DFT results

With SevenNet-0 (machine-learned potential), we obtain for FeB-type hafnium monosilicide (+1% uniaxial strain along [100]) a V/N of 17.3 Å^3/atom. When unstrained HfSi (Pnma) is measured, the volume is 16.97 Å³/atom (diffraction).
Calculations on Al1 Ga2 In2 N5 [R3m] (+2% uniaxial strain along [11-20]) with DFT (LDA) yield a V/N of 10.3 Å^3/atom.
With DFT-PBE, we obtain for Ge3 P4 [P6_3/m] a V/N of 24.4 Å^3/atom.
Calculations on indium phosphide (InP) [P-6m2] with GFN1-xTB (tight binding) yield a V/N of 20.7 Å^3/atom. When InP (F-43m) is measured, the volume is 25.41 Å³/atom (diffraction).
With DFT-PBEsol, we obtain for LuYZrTa [Pmm2] (at 2 GPa) a V/N of 23.0 Å^3/atom.
With DFT-PBEsol, we obtain for O5 Pb3 Zr1 [I4/mcm] (at 1.5 GPa) a V/N of 15.7 Å^3/atom.
Calculations on Ta1 Te2 V1 [R-3m] with DFT (LDA) yield a V/N of 18.9 Å^3/atom.
Calculations on Ge1 O6 Sn1 Zn2 [R3] (+3% biaxial strain in the (10-10) plane) with rigid-ion Morse (force field) yield a V/N of 10.6 Å^3/atom.
Calculations on Fe4 Ni1 [R-3m] with EAM (force field) yield a V/N of 11.7 Å^3/atom.
With PBE+D3(BJ), we obtain for α-bismuth selenide (-0.8% biaxial strain in the (0001) plane) a V/N of 28.0 Å^3/atom. Experiment gives unstrained Bi2Se3 (R-3m) a volume of 28.38 Å³/atom (diffraction).
Calculations on 4H-germanium carbide [P6_3mc] (started as P63mc) with GFN1-xTB (tight binding) yield a V/N of 12.4 Å^3/atom.
Calculations on Cd2 S1 Se1 [R-3m] with PET-OMat-S (machine-learned potential) yield a V/N of 22.3 Å^3/atom.
Calculations on Ba2ZrTiO6 [Pmm2] (at 12 GPa) with r2SCAN+D3(BJ)-ATM yield a V/N of 13.0 Å^3/atom.
With DFT-PBEsol, we obtain for Mo1 Nb2 Se8 V1 [Pm] (remark: doubtful) a V/N of 19.8 Å^3/atom.
Calculations on mercury titanate (HgTiO3) [R-3c] with PET-MAD-S 1.6 (machine-learned potential) yield a V/N of 11.4 Å^3/atom.
With rev-vdW-DF2, we obtain for Pt2 Se6 Ta1 [C2/m] a V/N of 22.0 Å^3/atom.
With PET-OMat-S (machine-learned potential), we obtain for Ga3 Ta1 [I4/mmm] a V/N of 16.0 Å^3/atom. In the lab, Ga3 Ta1 (I4/mmm) shows a volume of 16.05 Å³/atom (diffraction).
With DFT-PBEsol, we obtain for Sc4InBN6 [Cm] a V/N of 11.3 Å^3/atom.
With SevenNet-0 (machine-learned potential), we obtain for Ag3 Al1 Sn1 Zn3 [Pm] a V/N of 18.3 Å^3/atom.
Calculations on Cd3HgTe4 [Cm] with DFT-PBEsol yield a V/N of 34.3 Å^3/atom.
Calculations on Ge1 O4 Si1 [P2_1] with MACE-MPA-0+D3(BJ) (machine-learned potential) yield a V/N of 14.5 Å^3/atom.
Calculations on Ag1 In1 [P-3m1] with PET-OMat-S (machine-learned potential) yield a V/N of 21.8 Å^3/atom.
With DFT (LDA), we obtain for cesium monoantimonide (CsSb) [F-43m] a V/N of 73.9 Å^3/atom. As measured, CsSb (P212121) has a volume of 46.16 Å³/atom (diffraction).
With DFT-PBEsol, we obtain for thorianite (thorium dioxide) (+1% biaxial strain in the (001) plane) a V/N of 14.5 Å^3/atom. When unstrained ThO2 (Fm-3m) is measured, the volume is 14.63 Å³/atom (diffraction).
With DFT-r2SCAN, we obtain for Al1 C2 Ta3 [P6_3/mmc] a V/N of 13.2 Å^3/atom. As measured, it has a volume of 13.18 Å³/atom (293 K, diffraction).
With DFT-PBE, we obtain for As2 Pt2 Sr1 [P4/nmm] a V/N of 20.5 Å^3/atom.
Calculations on C1 Hf4 N3 [Cmmm] (-1.5% uniaxial strain along [010]) with PET-OMat-S (machine-learned potential) yield a V/N of 11.8 Å^3/atom.
Calculations on C1 Mo2 N3 Nb2 [P2/m] (-2% uniaxial strain along [010]) with DFT-PBEsol yield a V/N of 10.1 Å^3/atom.
Calculations on C1 N5 Nb5 Zr1 [P3m1] (+1% uniaxial strain along [11-20]) with DFT-r2SCAN yield a V/N of 11.0 Å^3/atom.
Calculations on Mg1 O7 Zn6 [Imm2] with MACE-MPA-0 (machine-learned potential) yield a V/N of 12.4 Å^3/atom.
Calculations on Cl6 Cs1 Rb1 Sr2 [Amm2] (+1% biaxial strain in the (001) plane) with DFT-PBE yield a V/N of 34.6 Å^3/atom.
Calculations on FeNbTe3 [P21/m] (spins ferromagnetic) with PBE+D3(BJ) yield a V/N of 23.7 Å^3/atom.